## orthorhombic Zn3CdS3Se in Amm2, #38
RPBE results
remark: doubtful: it includes the strain energy of another functional's geometry
enthalpy of formation: -0.67 eV atom⁻¹

## orthorhombic CrTiHfN3 in Imm2, #44
PBEsol results
DOS within ~0.4 eV of EF: 0.384 states/eV per atom
spin polarization P close to the Fermi level: -11.86 %
highest spin magnetic moment among all atomic sites: 2.371 μ_B

## InAl5As6 in P-3m1, Ge substituting for As (site 2 of 3), 1 in 18
PBE results
unit-cell parameter a: 3.848 Å
unit-cell parameter c: 18.38 Å
⟨d⟩ from the doped site to its 6 NNs: 2.710 Å
volume change per atom: 0.369 %

## GeSiO4 in C2221, (110) surface, 10.0 Å film
PBEsol results
CBM depth below vacuum: 4.48 eV

## Mg2SnSiN4 in Pc
SevenNet-0 (machine-learned potential) results
bulk elastic modulus: 142 GPa

## monoclinic Hf3S4 in C2/m, #12, (001) surface, 16.9 Å film
PET-MAD-S 1.6 (machine-learned potential) results
surface energy σ: 0.56 J m⁻²

## WMoSe2Te2 in P-6m2, neutral Se-on-W antisite, 24-atom cell, from the pure elements
optB88-vdW results
remark: doubtful: it includes the strain energy of another functional's geometry
E_f: 3.66 eV

## tetragonal Hf2GeSiTe2 in P-4m2, #115, point defect Ge_Si⁰, 24-atom cell
r²SCAN results
remark: doubtful: it relaxed to a cell whose proportions differ from the given one's by over 8%
DOS within ~0.4 eV of EF: 0.214 states/eV per atom

## ReO3-type tungstia
PBEsol results
mean atomic volume: 13.7 Å3/atom
expt.: WO3 (P21/c): volume = 13.22 Å³/atom (diffraction)

## orthorhombic ordered Ga0.8Al0.2P in Imm2, #44
PET-OMat-S (machine-learned potential) results
mean atomic volume: 20.9 Å3/atom

## orthorhombic ordered PtGe0.5Si0.5 in Pmma, #51
PBE results
remark: doubtful: it includes the strain energy of another functional's geometry
enthalpy of formation: -0.44 eV atom⁻¹

## tetragonal Y2PBr3 in P4/mmm, #123
PBEsol results
enthalpy of formation: -1.58 eV atom⁻¹

## monoclinic SnSSe in Pm, #6, sheet, 2 layers
GLLB-SC results
remark: doubtful
average electron effective mass: 0.36 mₑ

## zinc-blende gallium monophosphide, (110) surface, 7.8 Å film
PBEsol+SOC results
CBM depth below vacuum: 4.19 eV
expt.: electron affinity = 3.74 eV ((110) face, photoemission ionisation energy less the band gap)

## delafossite PtCoO2, (11-20) surface, 5.6 Å film
PBEsol results
electron work function: 4.87 eV

## Pt6Ta2Si in P-6
PBE results
remark: doubtful: it includes the strain energy of another functional's geometry
enthalpy of formation: -0.47 eV atom⁻¹

## orthorhombic ordered Sc0.75In0.25N in Cmmm, #65, point defect V_Sc⁰ (site 2 of 2), 32-atom cell, from the pure elements
LDA results
remark: doubtful: it includes the strain energy of another functional's geometry
E_f: 10.09 eV

## B1 lithium hydride, (110) surface, 18.3 Å film
PBE+D3 results
ionization potential (IP): 4.31 eV

## rhombohedral diindium trioxide, (0001) surface, 7.4 Å film
PBE results
CBM depth below vacuum: 5.01 eV
expt.: In2O3 (Ia-3): electron affinity = 4.5 eV

## monoclinic ZnCd2Ga2GeO8 in Cm, #8
PBE+D3(BJ) results
average electron effective mass: 0.15 mₑ

## monoclinic Ba2LaNbO6 in C2/m, #12, (010) surface, 6.1 Å film
PW91 results
calculated electronic band gap: 2.20 eV

## cubic MgZnIn4S8 in F-43m, #216
PBEsol+D3(BJ) results
mean atomic volume: 21.0 Å3/atom

## orthorhombic Fe3NiB2 in Fmm2, #42, (110) surface, 3.6 Å film
PBEsol results
electron work function: 4.49 eV

## trigonal Te in P3121, (0001) surface, 17.9 Å film
PBE+SOC results
remark: doubtful: it includes the strain energy of another functional's geometry
surface energy σ: 0.43 J m⁻²